DFT results

Within PET-OMAD-S (machine-learned potential), YRh3Al in Pm-3m (remark: without LO-TO splitting) is found to have a highest zone-center phonon of 519 cm-1.
zinc-blende gallium(III) antimonide in F-43m (under 4 GPa pressure) was studied in PET-OMAD-S (machine-learned potential) (remark: without LO-TO splitting), where its highest zone-center phonon equals 235 cm-1. Experiment gives GaSb (zinc blende, F-43m) at ambient pressure a highest zone-centre phonon of 225.6 cm⁻¹ (Raman scattering).
α-silver gallate in R-3m was studied in DFT (PBEsol) (remark: without LO-TO splitting), where its highest zone-center phonon equals 653 cm-1. Experiment gives it a highest zone-centre phonon of 674 cm⁻¹ (3-layer polytype, powder, Raman).
cubic niobium(IV) carbide (under 5 GPa pressure) was studied in PET-OMAD-S (machine-learned potential) (remark: without LO-TO splitting), where its highest zone-center phonon equals 540 cm-1. In the lab, NbC (Fm-3m) at ambient pressure shows a zone-centre TO phonon of 17 THz (zone-centre optical mode, TO and LO not distinguished).